| crystal | space group | case | measured | functional | remark | result |
|---|---|---|---|---|---|---|
| Al7Ta6 | #166 | under uniaxial strain of -2% in the [11-20] direction | - | DFT-r2SCAN | - | c-axis length 27.77 angstrom; ρ 10.24 g cm⁻³; average distance from each atom to its closest neighbor 2.621 angstrom; shortest Al–neighbor distance in the first coordination shell 2.480 angstrom; longest Al bond length in the first coordination shell 3.056 angstrom; mean transverse normal strain 0.481 % |
| NiCo3Zr2 | #166 | +0.75% (10-10) biaxial strain | - | DFT-r2SCAN | - | c-axis length 11.89 angstrom; ρ 8.536 g cm⁻³; average distance from each atom to its closest neighbor 2.561 angstrom; shortest Zr–neighbor distance in the first coordination shell 2.832 angstrom; longest Zr bond length in the first coordination shell 2.990 angstrom; strain perpendicular to the (10-10) plane -0.600 % |
| GaNi2BiO6 | #146 | -3.6% (11-20) biaxial strain | - | DFT-HSE06 | - | c-axis length 13.47 angstrom; ρ 8.021 g cm⁻³; average distance from each atom to its closest neighbor 1.916 angstrom; shortest Ni–neighbor distance in the first coordination shell 1.817 angstrom; longest Ni bond length in the first coordination shell 2.167 angstrom; strain perpendicular to the (11-20) plane 3.086 % |
| NiAs-type ScTe | P63/mmc | -1% biaxial strain in the (10-10) plane | unstrained ScTe (NiAs type, P63/mmc): a = 4.12, c = 6.748 Å; unstrained ScTe (hexagonal, P63/mmc): density = 5.65 g/cm³ (298 K) | DFT-r2SCAN | - | c-axis length 6.861 angstrom; ρ 5.620 g cm⁻³; average distance from each atom to its closest neighbor 2.940 angstrom; shortest Te–neighbor distance in the first coordination shell 2.940 angstrom; longest Te bond length in the first coordination shell 2.951 angstrom; strain perpendicular to the (10-10) plane 1.029 % |
| InAgPd2Sc4 | #166 | -0.5% (11-20) biaxial strain | - | DFT-r2SCAN | - | c-axis length 23.45 angstrom; ρ 6.570 g cm⁻³; average distance from each atom to its closest neighbor 2.877 angstrom; shortest Sc–neighbor distance in the first coordination shell 2.840 angstrom; longest Sc bond length in the first coordination shell 3.379 angstrom; strain perpendicular to the (11-20) plane 0.517 % |
| Fe2LaMgSb2 | #164 | - | - | DFT-PBEsol | doubtful | c-axis length 7.200 angstrom |
| Zn2CuMgSe4 | #121 | under uniaxial strain of +1% in the [100] direction | - | DFT-r2SCAN | - | c-axis length 11.51 angstrom; ρ 4.819 g cm⁻³; average distance from each atom to its closest neighbor 2.431 angstrom; shortest Cu–neighbor distance in the first coordination shell 2.398 angstrom; longest Cu bond length in the first coordination shell 2.398 angstrom; mean transverse normal strain -0.439 % |
| SrBaO2 | #187 | under uniaxial strain of +1% in the [11-20] direction | - | DFT-PBEsol | - | c-axis length 6.360 angstrom; ρ 5.831 g cm⁻³; average distance from each atom to its closest neighbor 2.603 angstrom; shortest O–neighbor distance in the first coordination shell 2.581 angstrom; longest O bond length in the first coordination shell 2.686 angstrom; mean transverse normal strain -0.286 % |
| KOH | #160 | - | - | DFT-PBEsol | doubtful | c-axis length 8.429 angstrom |
| AgNiPt4 | #123 | NSP calculation | - | DFT-r2SCAN | doubtful | c-axis length 11.66 angstrom |
| C14H10 | P21 | at 1 GPa | C14H10 (P21): a = 8.474, b = 6.172, c = 9.48 Å (299 K, X-ray diffraction, on the paper's own axes) | r²SCAN+D3(BJ) | doubtful: two programs disagree under rVV10 | c-axis length 9.085 angstrom; volumetric change -6.991 % |
| C6H8O4 | #1 | - | a = 4.558, b = 4.747, c = 8.15 Å (293 K, X-ray diffraction, on the paper's own axes) | r²SCAN+D3(BJ) | - | c-axis length 8.130 angstrom; ρ 1.536 g cm⁻³; average distance from each atom to its closest neighbor 1.094 angstrom; shortest O–neighbor distance in the first coordination shell 0.975 angstrom; longest O bond length in the first coordination shell 1.440 angstrom |